Computed values

| Compound | Space group | Case | Method | Remark | Highest phonon wavenumber at q = 0 (without LO–TO splitting) [cm⁻¹] | expt. |
|---|---|---|---|---|---|---|
| monoclinic Cd3HgSTe3 | Pm, monoclinic | under 6 GPa | Stillinger-Weber (force field) | without LO-TO splitting | 373 | - |
| monoclinic CaAuO2 | C2/m, monoclinic | in the unit cell of SrAuO2 | r2SCAN | without LO-TO splitting | 550 | - |
| Ta2W | I4/mmm | - | PBEsol | without LO-TO splitting | 176 | - |
| trigonal Ga4Al2P5Sb | P3m1, trigonal | - | r2SCAN | doubtful: differences from other cells or methods may come from unequal k-meshes, smearings or other settings; without LO-TO splitting | 444 | - |
| rock salt indium(II) selenide | - | uniaxial [001] strain of +3%, laterally clamped | PBEsol | without LO-TO splitting | 103 | unstrained InSe (gamma (layered), R3m): highest zone-centre phonon = 227 cm⁻¹ (Raman) |
| Bi3SbS4Br4 | P1 | +2.4% biaxial strain in the (100) plane | r2SCAN+D3(BJ) | without LO-TO splitting | 323 | - |
| tetragonal HfTiMnNi | P4mm, tetragonal | - | PET-OMat-S (machine-learned potential) | without LO-TO splitting | 297 | - |
| tetragonal dinickel boride | I4/mcm, tetragonal | ε_[001] = -1.2%, uniaxial | HISS | without LO-TO splitting | 467 | - |
| monoclinic ZnCdSSe | Cm, monoclinic | biaxial ε∥ = -0.5%, (001) plane | PBEsol | without LO-TO splitting | 301 | - |
| Cu8PdPt | P4/m | - | r2SCAN | without LO-TO splitting | 237 | - |
| rhombohedral LiLuC2O6 | R-3, rhombohedral | ε_[0001] = +2.4%, uniaxial | r2SCAN+D4 | without LO-TO splitting | 1446 | - |
| TiVSi | P4/nmm | - | PBEsol | without LO-TO splitting | 414 | - |